Computed values

r²SCAN+D3(BJ) run on α-KrF2 (space group I4/mmm) (remark: without LO-TO splitting) finished: highest zone-center phonon frequency = 501 cm⁻¹
PET-OMat-S (machine-learned potential) run on Ca2Pd2GaSn3 (space group Cm) (remark: without LO-TO splitting) finished: highest zone-center phonon frequency = 179 cm⁻¹
SevenNet-l3i5 (machine-learned potential) run on Ba2MgRhO6 (space group Fm-3m) (remark: not the ground state; without LO-TO splitting) finished: highest zone-center phonon frequency = 611 cm⁻¹
MACE-MPA-0 (machine-learned potential) run on Al7NSb6 (space group I-4m2) (remark: without LO-TO splitting) finished: highest zone-center phonon frequency = 370 cm⁻¹
PET-OMat-S+D3(BJ) (machine-learned potential) run on Cs2AuCuTe2 (space group C2/m) (remark: without LO-TO splitting) finished: highest zone-center phonon frequency = 260 cm⁻¹
rVV10 run on β-InSe, under uniaxial strain of -1% in the [0001] direction (remark: without LO-TO splitting) finished: highest zone-center phonon frequency = 212 cm⁻¹ [observed: unstrained InSe (P63/mmc): highest zone-centre phonon 227 cm⁻¹ (micro-Raman at room temperature)]
GGA-PBEsol run on BaRu2Ga5 (space group Immm) (remark: without LO-TO splitting) finished: highest zone-center phonon frequency = 311 cm⁻¹
GGA-PBEsol run on Mn2FeRh2CoAl2 (space group P-4m2) (remark: without LO-TO splitting) finished: highest zone-center phonon frequency = 355 cm⁻¹
r²SCAN run on L12 UAl3 (remark: not the ground state; doubtful; without LO-TO splitting) finished: highest zone-center phonon frequency = 269 cm⁻¹
rVV10 run on C7H3F2N (space group P21/m), at 3 GPa (remark: without LO-TO splitting) finished: highest zone-center phonon frequency = 3199 cm⁻¹
GGA-PBEsol run on Ta2Re7 (space group P-3m1) (remark: without LO-TO splitting) finished: highest zone-center phonon frequency = 190 cm⁻¹
SevenNet-0 (machine-learned potential) run on La4BiS7 (space group P-4m2) (remark: without LO-TO splitting) finished: highest zone-center phonon frequency = 273 cm⁻¹